| Compound | Symmetry | System | Theory | Result | measured |
|---|---|---|---|---|---|
| delafossite CuInO$_2$ | - | shear strain of +2.25% between the [0001] and [11$\bar{2}$0] directions | HLE17 | computed E$_g$^dir 1.514 eV | - |
| Cs$_2$Mg$_2$KTlTe$_4$ | Cm | shear strain of +3% between the [100] and [010] directions | r2SCAN | computed E$_g$^dir 2.248 eV | - |
| Ruddlesden-Popper Sr2SnO4 | I4/mmm | at 3 GPa | r2SCAN | computed E$_g$^dir 4.122 eV | Sr2SnO4 (Cmce) at ambient pressure: optical gap = 4.6 eV (roughly, at an unstated temperature, by optical absorption) |
| In$_6$GaAs$_7$ | R3 | - | r2SCAN | computed E$_g$^dir 0.166 eV | - |
| ordered Ba$_{0.75}$Sr$_{0.25}$O | Cmmm | - | revM11 | computed E$_g$^dir 8.609 eV | - |
| SbO$_2$IF$_8$ | P2$_1$/c | P = 8 GPa | rVV10 | computed E$_g$^dir 1.907 eV | - |
| Pb4Zn2N2AsP | Pm | - | HSE06 | computed E$_g$^dir 0.646 eV | - |
| InAl3STe5 | Cm | - | HSE06 | computed E$_g$^dir 1.522 eV; hole conductivity effective mass (directional harmonic mean) 0.599 m_0 | - |
| AgCoO$_2$ | R$\bar{3}$m | - | r2SCAN | computed E$_g$^dir 0.708 eV | - |
| tetragonal CHN | I4mm | - | HSE06+D3 | computed E$_g$^dir 8.810 eV; hole conductivity effective mass (directional harmonic mean) 2.882 m_0 | - |
| Pb₃SSeTe | Imm2, No. 44 | on the lattice of Sn3SSeTe | GW (G0W0@r2SCAN) | computed E$_g$^dir 0.507 eV | - |
| NaAg2AlF6 | Fm-3m | - | GLLB-SC | computed E$_g$^dir 5.843 eV | - |